SevenNet-0 (machine-learned potential) run on lutetium tantalate (Pmn2_1) finished: volume per atom = 21 Å³ per atom [measured: LuTaO4 (P2/c): volume = 11.92 Å³/atom (diffraction)]
MACE-MPA-0 (machine-learned potential) run on Co3Pd3FeMn (P2/m) finished: heat of formation = 0.0 eV/atom
PBEsol run on VNbC2 (P4/mmm) finished: volume per atom = 10 Å³ per atom
PET-OMat-S (machine-learned potential) run on SnPbAg2S4 (C2/m) (remark: without LO-TO splitting) finished: ω_max(Γ) = 243 1/cm
PBE+U run on Fe2Cd2O5 (Cc) finished: largest on-site spin moment = 4.250 μ_B
PET-MAD-S 1.6 (machine-learned potential) run on Ba3Si6N2O12 (P-3), [1-100] axis strained uniaxially by +2% finished: volume per atom = 14 Å³ per atom
r2SCAN+D3(BJ) run on MoReTa2S8 (Pmm2) finished: density of states within about 0.4 eV of the Fermi energy = 0.461 states/eV per atom
PBE run on fcc Ir (Fm-3m) finished: c44 = 256.1 GPa [measured: C44 = 262 GPa (fcc)]
PBE run on RuPtGeSi (Pm) finished: heat of formation = -0.5 eV/atom
r²SCAN run on NbTa2HfN4 (P-6m2), P-6m2 site ordering, fraction of unlike pairs = 20% finished: density of states within about 0.4 eV of the Fermi energy = 0.236 states/eV per atom
SevenNet-0 (machine-learned potential) run on TaSi3C4 (P3m1) finished: c44 = 75.27 GPa
revPBE+D3(BJ)-ATM run on h-scandium nitride (P6_3/mmc), -3% strain along the [0001] axis, no transverse cell relaxation (remark: without LO-TO splitting) finished: ω_max(Γ) = 552 1/cm [measured: ScN (Fm-3m): highest zone-centre phonon = 340.7 cm⁻¹ (film, spectroscopic ellipsometry)]
PBEsol run on calcium cyanamide (R-3m) finished: volume per atom = 14 Å³ per atom [measured: volume = 14.54 Å³/atom (diffraction)]
HSE06 run on ReMo2NbS8, two-dimensional structure, under an in-plane biaxial strain of +2% finished: E_vac − E_CBM = 4.6 eV
LDA run on FeB-type titanium monosilicide, [100] axis strained uniaxially by -1.2% finished: density of states within about 0.2 eV of the Fermi energy = 0.290 states/eV per atom, strain energy = 1.268 meV per atom, applied uniaxial stress (σ > 0 for tension) = -2.261 GPa
PBE run on MgSnSeTe (P4/mmm), +0.75% uniaxial strain along [110] finished: strain energy = 0.395 meV per atom, applied uniaxial stress (σ > 0 for tension) = 0.733 GPa
PBE run on HfSiO4 (P21) finished: volume per atom = 23 Å³ per atom [measured: HfSiO4 (I41/amd): volume = 10.73 Å³/atom (diffraction)]
SevenNet-0 (machine-learned potential) run on Ta3LaCa3O12 (R3m) (remark: without LO-TO splitting) finished: ω_max(Γ) = 897 1/cm
PET-OMAD-S (machine-learned potential) run on BAl2P2As (Imm2) finished: θ_D from the mean sound velocity = 525.9 K
PBE+SOC run on Sn2CGe (R3m) finished: density of states within about 0.2 eV of the Fermi energy = 0.191 states/eV per atom, average electron speed at the Fermi level = 4.071 10⁵ m/s
SevenNet-0 (machine-learned potential) run on gamma′-tetranickel nitride finished: volume per atom = 10 Å³ per atom
PET-OMAD-S (machine-learned potential) run on Al3P2As (P3m1) finished: incompressibility = 78 GPa
rSCAN run on WC-type niobium nitride, at a pressure of 3 GPa finished: volume per atom = 11 Å³ per atom [measured: NbN (P-6m2) at ambient pressure: volume = 10.44 Å³/atom (diffraction)]
r2SCAN+D3(BJ) run on AgSbBr4 (P2/m), at a pressure of 1 GPa finished: theoretical E_gap = 1.4 eV